First-principles data

At the r2SCAN+rVV10 level, PmS<sub>3</sub>Tl<sub>3</sub> [P2<sub>1</sub>/m] shows a mass per unit volume of 6.85 g/cm^3 and an energy relative to competing phases of -1 meV/atom.

According to DFT (r2SCAN), La<sub>5</sub>O<sub>12</sub>Sn<sub>2</sub> [C2/m] has a heat of formation of -3.04 eV per atom.

According to DFT (r2SCAN), Ba3Nb4O12 [Im-3m] has a heat of formation of -3.11 eV per atom.

As measured, LaRh2 (Fd-3m) has a volume of 18.63 Å³/atom (diffraction). At the DFT (r2SCAN) level, C15 LaRh<sub>2</sub> [Fd-3m] shows an average volume per atom of 18.6 Å3/atom.

At the the RPA on the bulk modulus (on r2SCAN's orbitals) level, chalcopyrite CdP<sub>2</sub>Sn shows a RPA bulk modulus of 69.3 GPa.

At the DFT (LDA) level, PrTiGe [P4/nmm] shows a G of 11 GPa and an E of 31 GPa.

According to DFT (r2SCAN), the Al<sub>3</sub>Ca<sub>2</sub>Si (11-23) surface [R-3m] has a vacuum work function of 3.34 eV.

At the r2SCAN+rVV10 level, Bi<sub>2</sub>O<sub>10</sub>SeTe<sub>2</sub> [C2/c] shows a G of 23 GPa and an E of 59 GPa.

At the DFT (r2SCAN) level, GeHf<sub>2</sub> [I4/mcm] shows a bulk modulus B of 142 GPa.

Experimentally, LiCdBO3 (P-1) has a density of 4.5 g/cm³ (α, triclinic). At the DFT (r2SCAN) level, LiCdBO3 [P-1] shows a mass per unit volume of 4.50 g/cm^3, an energy relative to competing phases of -18 meV/atom and a cohesive energy E<sub>c</sub> of 5.04 eV per atom.

At the DFT (r2SCAN) level, the (110) surface of Na2LiAlH6 [Fm-3m] shows a γ<sub>surf</sub> of 0.55 J/m2.

At the derived from the RPA on the volume (on r2SCAN's orbitals) level, Al<sub>2</sub>Cu<sub>4</sub>Y [Cmmm] shows a density calculated in the random-phase approximation of 5.92 g/cm^3.

According to DFT (r2SCAN), GaNbO<sub>6</sub>Zr [P4<sub>2</sub>nm] has a net magnetic moment μ of 0.00 μ_B/atom.

At the DFT (r2SCAN) level, Ca<sub>2</sub>FSb [Pmmn] shows a G of 26 GPa and an E of 67 GPa.

At the r2SCAN+U level, CuO<sub>15</sub>V<sub>6</sub> [Cm] (remark: the magnetic order is undecided) shows a largest local moment of 0.29 Bohr magnetons, a saturation magnetization of 0.04 T, an absolute DOS spin polarization at E<sub>F</sub> of 100 % and an energy advantage of parallel spin alignment over the best alternative arrangement of 0.0 meV per magnetic atom.

According to r2SCAN+DMFT at 600 K with U = 5 eV and a fixed double counting, paramagnetic, La<sub>3</sub>Mn<sub>4</sub>Sn<sub>4</sub> [Immm] (u: 5.0, double counting: fixed, bands: r2scan, kelvin: 600) has a computed paramagnetic-phase band gap from dynamical mean-field theory of 0.0 eV, a maximum single-axis long-lived local moment of the paramagnetic phase from DMFT of 3.71 Bohr magnetons and a maximum instantaneous local moment along a single axis (DMFT) of 3.83 Bohr magnetons.